{"compound": "CaWF6", "space_group": "Fm-3m", "method": "r²SCAN", "lattice constant a [Å]": 8.436, "density [g/cm³]": 3.738, "mean distance to the nearest neighbour [Å]": 2.005}
{"compound": "RuSi", "space_group": "P4/nmm", "method": "TM", "volume [Å³ per atom]": 13.0}
{"compound": "Sn5Ba3", "space_group": "Cmcm, orthorhombic", "system": "under biaxial strain of +3% in the (001) plane, other dimensions fixed", "method": "GGA-PBEsol", "energy relative to the unstrained cell [meV/atom]": 13.30, "mean in-plane stress, positive in tension [GPa]": 2.074}
{"compound": "Fe5InS8", "space_group": "C2/m, monoclinic", "method": "MACE-MPA-0 (machine-learned potential)", "formation energy [eV per atom]": -0.37}
{"compound": "V4Ti3Nb2", "space_group": "P-3m1, trigonal", "method": "PET-OMat-S (machine-learned potential)", "volume [Å³ per atom]": 15.8}
{"compound": "CoSe2", "space_group": "C2/m, monoclinic", "system": "pressure: 3 GPa", "experimental value": "CoSe2 (Pa-3) at ambient pressure: volume = 16.76 Å³/atom (diffraction)", "method": "HISS", "volume [Å³ per atom]": 16.4}
{"compound": "FeHf2N", "space_group": "R-3m, rhombohedral", "method": "GGA-PBEsol", "volume [Å³ per atom]": 13.8}
{"compound": "Mo2TaHfO8", "space_group": "C2/m, monoclinic", "method": "r²SCAN", "density of states within about 0.4 eV of the Fermi level [states/eV per atom]": 0.233, "spin polarisation near the Fermi level [%]": 99.91, "largest spin moment on one atom [μB]": 2.126}
{"compound": "ScTiTa2O8", "space_group": "P2", "method": "SevenNet-l3i5 (machine-learned potential)", "bulk modulus [GPa]": 173}
{"compound": "XeC2O4F2", "space_group": "C2/m, monoclinic", "system": "ε_biax = -3% in the (100) plane", "method": "HSE06+D3(BJ)", "mean electron effective mass [electron masses]": 2.21}
{"compound": "MnFe3N4", "space_group": "P-43m", "method": "MVS", "calculated band gap [eV]": 0.00}
{"compound": "VFeGaC", "space_group": "P-3m1", "method": "HSE", "net magnetic moment [μB per atom]": 0.55}
{"compound": "GeC", "space_group": "P3m1, trigonal", "system": "pressure: 20 GPa", "method": "GW (G₀W₀@PBE)", "calculated band gap [eV]": 2.62}
{"compound": "Al2CoRh", "space_group": "Fm-3m, cubic", "method": "HSE", "density of states within about 0.2 eV of the Fermi level [states/eV per atom]": 0.190, "mean Fermi velocity [10⁵ m/s]": 5.937}
{"compound": "TiYGe", "space_group": "I4/mmm, tetragonal", "method": "BEEF-vdW", "net magnetic moment [μB per atom]": 0.55}
{"compound": "ZnCu3Ni4", "space_group": "I4/mmm, tetragonal", "method": "LAK", "remark": "doubtful: it includes the strain energy of another functional's geometry", "formation energy [eV per atom]": 0.07}
{"compound": "Mg4Au3Al", "space_group": "R-3m", "method": "SevenNet-l3i5 (machine-learned potential)", "elastic constant C11 [GPa]": 84.98, "elastic constant C12 [GPa]": 71.42, "elastic constant C13 [GPa]": 50.65, "elastic constant C33 [GPa]": 93.77, "elastic constant C44 [GPa]": 3.13}
{"compound": "Co2Rh3V3", "space_group": "Immm, orthorhombic", "method": "PET-OMat-S (machine-learned potential)", "formation energy [eV per atom]": -0.27}
{"compound": "ordered Hf0.5Ti1.5Sn", "space_group": "P-3m1, trigonal", "system": "P-3m1 ordered phase, 57% dissimilar pairs", "method": "DFT-LDA", "remark": "doubtful: it includes the strain energy of another functional's geometry", "energy relative to the P-6m2 order [meV/atom]": -82.15}
{"compound": "TaMoSi2C4", "space_group": "P3m1", "system": "P3m1 order with 10% unlike pairs", "method": "HSE", "remark": "doubtful: it includes the strain energy of another functional's geometry", "energy relative to the P3m1 order with 20% unlike pairs [meV/atom]": 6.383}
{"compound": "TaHf2Ge6", "space_group": "C222, orthorhombic", "method": "r²SCAN", "density of states within about 0.2 eV of the Fermi level [states/eV per atom]": 0.270}
{"compound": "HfZrAg8", "space_group": "C2/m", "method": "HSE", "calculated band gap [eV]": 0.00}
{"compound": "Li2O8IBr", "space_group": "I-4m2", "method": "DD-r2SCANH", "calculated smallest direct gap [eV]": 6.658}
{"compound": "BaSiO3", "space_group": "R-3m, rhombohedral", "system": "ε_biax = -1.5% in the (0001) plane", "method": "GGA-PBEsol", "mean electron effective mass [electron masses]": 0.43}